First-principles data

According to r²SCAN+D3(BJ), a (110)-oriented C54 titanium disilicide surface (8.2 Å film) has a calculated VBM–CBM gap of 0.00 eV. In experiments on bulk TiSi2 (Fddd), the band gap is 0 eV (a metal, no gap).

At the HISS level, trigonal Co2PtNiCu4 [P3m1, #156] shows an electronic DOS in a window of about ±0.2 eV centered on the Fermi energy of 0.263 states/eV per atom, an electron spin polarization in an energy window around EF of -13.21 % and a largest local magnetic moment (spin contribution) of 2.128 μB.

According to DFT (r2SCAN), rhombohedral Al7P4As3 [R3, #146] has a hole effective mass mh* harmonically averaged over directions of 0.329 m0, a G_VRH of 49.15 GPa, an E_Hill of 123.5 GPa, a second-order elastic constant C11 of 159.5 GPa, a second-order elastic constant C12 of 52.28 GPa and a second-order elastic constant C13 of 42.18 GPa.

At the DFT (r2SCAN) level, monoclinic Cs2TaVCl12 [P2/m, #10] shows a V/N of 32.1 Å^3/atom.

According to PET-OMAD-S (machine-learned potential), substitutional gold on the palladium site (AuPd) (site 2 of 4) in tetragonal NbPd9Al2 [P4/mmm, #123] (1 in 36) has a substitution energy E_sub of 0.15 eV.

According to hybrid DFT (HSE06), a (101)-oriented tetragonal Hf5AlPb2 surface [I4/mcm, #140] (12.3 Å film) has a calculated VBM–CBM gap of 0.00 eV.

According to HSE06+D3(BJ), monoclinic TeAsI [C2/m, #12] has a calculated largest gap near EF of 0.957 eV and a calculated E_LUMO − E_HOMO of 0.957 eV.

According to MACE-MPA-0 (machine-learned potential), the neutral zirconium vacancy (VZr) (14-fold site) in hexagonal Zr6NiGa2 [P-62m, #189] (27-atom cell, from the pure elements) has a ΔEf of 2.52 eV.

According to DFT-PBEsol, a (11-20)-oriented hexagonal Hf3O surface [P6_322, #182] (11.0 Å film) has a calculated VBM–CBM gap of 0.00 eV.

At the WC level, a (100)-oriented monoclinic Ni5Cu6 surface [C2/m, #12] (12.2 Å film) (remark: doubtful: it includes the strain energy of another functional's geometry) shows a surface energy per unit area of 2.61 J m-2.

At the r²SCAN+rVV10 level, an isolated sheet of zinc indium sulfide (ZnIn2S4) (remark: doubtful) shows an E_vac − EF of 4.12 eV.

According to DFT-PBEsol, the neutral neptunium vacancy (VNp) in trigonal neptunium trihydride (NpH3) [P-3m1, #164] (48-atom cell, H-rich) has a ΔEf of 1.27 eV.

According to PBEsol+DMFT, tetragonal CaRuO4 [I4_1, #80] has a largest paramagnetic-state d-shell local moment at long times of 1.270 μB and an instantaneous d-shell moment (maximum over sites) of 1.954 μB.

According to PET-MAD-S 1.6 (machine-learned potential), orthorhombic TaNb2Mo3 [Amm2, #38] has a heat of formation of -0.07 eV per atom.

At the r²SCAN+rVV10 level, CrRu3 [P-6m2] shows an electronic DOS in a window of about ±0.4 eV centered on the Fermi energy of 0.996 states/eV per atom.

At the DFT (r2SCAN) level, orthorhombic Sc3NiZn2 [Cmmm, #65] shows an a-axis lattice constant of 4.651 Å, a b of 13.79 Å, a c-axis length of 3.264 Å, a mass density of 5.143 g/cc, an average nearest-neighbour interatomic distance of 2.773 Å and a shortest interatomic distance of 2.698 Å.